At the PBEsol level, a sheet of PdPtSe2S2 shows a lattice constant a of 5.518 Å, a lattice constant b of 5.624 Å, a mean distance to the nearest neighbour of 2.282 Å, a height between the outermost atoms of 1.653 Å and a mean distance from Se to its 3 nearest neighbours of 2.404 Å.
According to PBE+D3(BJ), an AlBeB(1 1 0) slab (F-43m) (t_film = 3.5 Å) (remark: doubtful: it includes the strain energy of another functional's geometry) has a surface energy of 2.17 J/m2.
At the r2SCAN+rVV10 level, B1 lead selenide shows a volume of 28.9 Å³/atom. Experiment gives PbSe (Fm-3m) a volume of 28.45 Å³/atom (120 K, diffraction).
According to PBEsol, the (110) surface of rutile GeO2 (P42/mnm) (9.5 Å film) has an electron affinity of 6.56 eV.
According to PBE, a neutral lattice vacancy (v_V) in V (vanadium) (Im-3m) (32-atom host supercell, chemical potentials taken from the elemental phases) has a formation energy of 2.38 eV. In the lab, V (Im-3m) shows a vacancy formation energy of 2.1 eV (monovacancy formation enthalpy, positron annihilation).
According to PBEsol, FeMnB2 (Pmn2_1) has a volume of 7.9 Å³/atom.
According to r²SCAN, the (001) surface of VO2(B) (C2/m) (12.3 Å film) has a work function of 5.06 eV. As measured, VO2 (P21/c) has a work function of 4.81 eV.
According to r2SCAN+D4, a zinc-blende cadmium telluride(1 1 0) slab (t_film = 13.9 Å) has an ionization energy of 5.49 eV. In the lab, it shows an ionisation energy of 5.8 eV ((110) face).
According to PBEsol, neutral interstitial O (O_i) in YLaH6O6 (P-6) (periodic cell with 28 atoms) has a computed widest gap near the Fermi level of 3.967 eV and a computed gap between filled and empty levels of 3.967 eV.
At the PBE level, an ordered Hf0.5Zr0.5Si(0 1 0) slab (P2_1/m) (t_film = 5.7 Å) shows a work function of 3.76 eV.
According to PBE+D3(BJ), V substituting for Mo (site 3 of 4) in MoSSe (P3m1) (25% V) (remark: doubtful: the moment doesn't fit the electron count, so bands are partly filled on this k-mesh) has a computed gap between filled and empty levels of 0.000 eV.
At the PBEsol level, RbBa2PCl2 (P-6m2) shows a volume of 34.7 Å³/atom.